Simulation summary

| formula | space group | case | theory | remark | calculated energy band gap [eV] | observed |
|---|---|---|---|---|---|---|
| CsBiGeS<sub>4</sub> | P2<sub>1</sub>/c, No. 14 | - | r²SCAN+rVV10 | - | 2.11 | CsBiGeS4 (monoclinic): band gap = 2.28 eV |
| huanzalaite (magnesium tungstate) | - | on the r2SCAN structure | r²SCANh | - | 4.64 | band gap = 4.95 eV (77 K, excitation threshold of thermally stimulated luminescence) |
| cubic potassium tantalate | - | on the r2SCAN structure | QSGW with the vertex | - | 4.56 | band gap = 3.5 eV (n-type) |
| thulium(III) sulfide | Ia-3, No. 206 | - | revPBE+D3 | 4f levels left out | 2.24 | Tm2S3 (cubic): band gap = 2.43 eV |
| Si2ON2 | Cmc21 | - | r²SCAN0 | - | 7.68 | - |
| AgAlTe2 | I-42d | - | PBE0 | - | 2.72 | band gap = 2.35 eV (chalcopyrite) |
| zinc-blende InAs | F-43m | on the r2SCAN+rVV10 structure | DD-r²SCANH | without spin–orbit coupling, which may invert its bands | 0.44 | band gap = 0.36 eV (cubic, 300 K) |
| zinc tantalate | P4<sub>2</sub>/mnm, No. 136 | - | HSE06 | - | 4.51 | ZnTa2O6 (Pbcn): band gap = 4.36 eV |
| orthorhombic LaFeO3 | Pnma | on the r2SCAN+U structure | G0W0 from r²SCAN+U with spin-orbit coupling | - | 3.78 | - |
| type-a potassium copper fluoride | - | - | r²SCAN0 | - | 6.16 | - |
| KAg2PS4 | I-42m | on the r2SCAN structure | G0W0 from r²SCAN | - | 2.48 | optical gap = 2.92 eV (at an unstated temperature, from a Tauc plot) |
| sodium indate | R-3m, No. 166 | - | vdW-DF-cx | - | 2.08 | band gap = 3.9 eV (rhombohedral delafossite, powder, diffuse reflectance spectroscopy) |
| tarapacaite (potassium chromate) | - | - | vdW-DF2 | - | 2.75 | - |
| Ba3P3O10Cl | Pca21 | - | vdW-DF-cx | - | 5.47 | - |
| B20 manganese monosilicide | - | - | HSEsol | - | 0.00 | band gap = 0 eV (a metal, no gap) |
| melilite-type Sr<sub>2</sub>CdGe<sub>2</sub>OS<sub>6</sub> | - | on the r2SCAN structure | an optimally tuned hybrid with spin-orbit coupling | - | 4.50 | band gap = 2.95 eV (tetragonal) |